{"formula": "LiTaPtHg", "sg": "F-43m", "xc": "rSCAN", "remark": "doubtful", "hole mass (harmonic mean over directions) [m_e]": 0.451}
{"formula": "La3O4At", "sg": "No. 123", "xc": "AM05", "remark": "doubtful", "hole mass (harmonic mean over directions) [m_e]": 2.196}
{"formula": "InGa2Al2Sb5 (indium gallium aluminum antimonide)", "sg": "No. 160", "xc": "r²SCAN", "hole mass (harmonic mean over directions) [m_e]": 0.111}
{"formula": "KRbNa2Cd2Te4", "sg": "No. 21", "xc": "TASK", "hole mass (harmonic mean over directions) [m_e]": 0.636}
{"formula": "H2GaBr5", "sg": "No. 1", "xc": "r²SCAN+D3(BJ)", "remark": "doubtful", "hole mass (harmonic mean over directions) [m_e]": 1.536}
{"formula": "CsLiSnCl6", "sg": "P312", "xc": "r²SCAN", "remark": "doubtful", "hole mass (harmonic mean over directions) [m_e]": 5.091}
{"formula": "SrPb2S3", "sg": "P-3m1", "xc": "AM05", "hole mass (harmonic mean over directions) [m_e]": 0.269}
{"formula": "ScClIBr", "sg": "No. 5", "xc": "vdW-DF3-opt1", "hole mass (harmonic mean over directions) [m_e]": 0.967, "highest zone-centre vibration of the computed cell [cm⁻¹]": 312.9}
{"formula": "ordered Mg0.2Zn0.8O", "sg": "No. 119", "xc": "r²SCAN", "hole mass (harmonic mean over directions) [m_e]": 0.780}
{"formula": "K2GeF6", "sg": "Fm-3m", "xc": "PBEsol", "remark": "doubtful", "hole mass (harmonic mean over directions) [m_e]": 4.534}
{"formula": "SnSc4S7 (tin scandium sulfide)", "sg": "No. 164", "xc": "rVV10", "hole mass (harmonic mean over directions) [m_e]": 1.115, "shear modulus (Hill average) [GPa]": 20.85, "Young's modulus (Hill average) [GPa]": 53.65, "elastic constant C11 [GPa]": 104.6, "elastic constant C12 [GPa]": 33.03}
{"formula": "Cs2GeClBr5", "sg": "No. 107", "xc": "TASK", "remark": "doubtful", "hole mass (harmonic mean over directions) [m_e]": 1.743}
{"formula": "Sn3Se4TeS", "sg": "No. 8", "xc": "r²SCAN+rVV10", "remark": "doubtful", "hole mass (harmonic mean over directions) [m_e]": 0.554}
{"formula": "NaLi2SeCl", "sg": "No. 107", "xc": "LDA", "hole mass (harmonic mean over directions) [m_e]": 0.984}
{"formula": "Ca2CrSbO6", "sg": "No. 12", "measured": "Ca2CrSbO6 (P21/c): ordered moment 2.6 μB (for Cr, low-temperature neutron powder diffraction)", "xc": "PBEsol", "hole mass (harmonic mean over directions) [m_e]": 2.264, "shear modulus (Hill average) [GPa]": 79.37, "Young's modulus (Hill average) [GPa]": 206.2, "largest spin moment on one atom [μB]": 2.456, "Poisson's ratio (Hill average)": 0.299, "longitudinal speed of sound in a polycrystal [km/s]": 7.382}
{"formula": "Sn2GeSiO8", "sg": "Cmm2", "xc": "r²SCAN-L", "hole mass (harmonic mean over directions) [m_e]": 1.584}
{"formula": "ScInAl2N4 (scandium indium aluminum nitride)", "sg": "No. 12", "xc": "r²SCAN", "remark": "doubtful", "hole mass (harmonic mean over directions) [m_e]": 0.571}
{"formula": "ordered Mg0.5Hg0.5O", "sg": "No. 166", "xc": "TASK", "hole mass (harmonic mean over directions) [m_e]": 1.315}
{"formula": "NbOBr2I", "sg": "No. 12", "xc": "r²SCAN+D3(BJ)", "hole mass (harmonic mean over directions) [m_e]": 1.449}
{"formula": "CsRbSc2O4 (cesium rubidium scandium oxide)", "sg": "No. 187", "xc": "r²SCAN", "hole mass (harmonic mean over directions) [m_e]": 1.462}
{"formula": "FrScS2 (francium scandium sulfide)", "sg": "No. 194", "xc": "r²SCAN", "hole mass (harmonic mean over directions) [m_e]": 0.644}
{"formula": "Pb3SnS2Se2", "sg": "No. 166", "xc": "r²SCAN", "remark": "doubtful", "hole mass (harmonic mean over directions) [m_e]": 0.109}
{"formula": "Ge4SSeTe2", "sg": "R-3m", "xc": "v2-sregTM", "remark": "doubtful", "hole mass (harmonic mean over directions) [m_e]": 0.032}
{"formula": "ordered Sn0.5Si0.5O2", "sg": "No. 17", "xc": "PBEsol", "hole mass (harmonic mean over directions) [m_e]": 2.942, "shear modulus (Hill average) [GPa]": 17.16, "Young's modulus (Hill average) [GPa]": 42.57, "Poisson's ratio (Hill average)": 0.240, "longitudinal speed of sound in a polycrystal [km/s]": 3.894}
{"formula": "Mg2Cd3S4Se", "sg": "R3m", "xc": "PBEsol", "hole mass (harmonic mean over directions) [m_e]": 0.421, "shear modulus (Hill average) [GPa]": 17.02, "Young's modulus (Hill average) [GPa]": 46.44, "elastic constant C11 [GPa]": 86.33, "elastic constant C12 [GPa]": 45.95}
{"formula": "potassium metaarsenate", "sg": "No. 148", "xc": "PBEsol", "remark": "doubtful", "hole mass (harmonic mean over directions) [m_e]": 3.646}
{"formula": "K3BiF6", "sg": "R3", "xc": "LDA", "remark": "doubtful", "hole mass (harmonic mean over directions) [m_e]": 5.477}
{"formula": "Mg2Pb3S4Se", "sg": "No. 160", "xc": "r²SCAN", "hole mass (harmonic mean over directions) [m_e]": 0.815}
{"formula": "CsAgH4N2", "sg": "No. 6", "xc": "rMS-RPBEl", "hole mass (harmonic mean over directions) [m_e]": 2.958}
{"formula": "GaAl3InBAs6", "sg": "Cm", "xc": "LDA", "remark": "doubtful: the gap is so narrow that the bands may be inverted", "hole mass (harmonic mean over directions) [m_e]": 0.143}
{"formula": "BaSiCl6", "sg": "Fm-3m", "xc": "r²SCAN", "remark": "doubtful", "hole mass (harmonic mean over directions) [m_e]": 3.027}
{"formula": "BaCaPF", "sg": "P4/nmm", "xc": "r²SCAN+SOC", "hole mass (harmonic mean over directions) [m_e]": 1.817}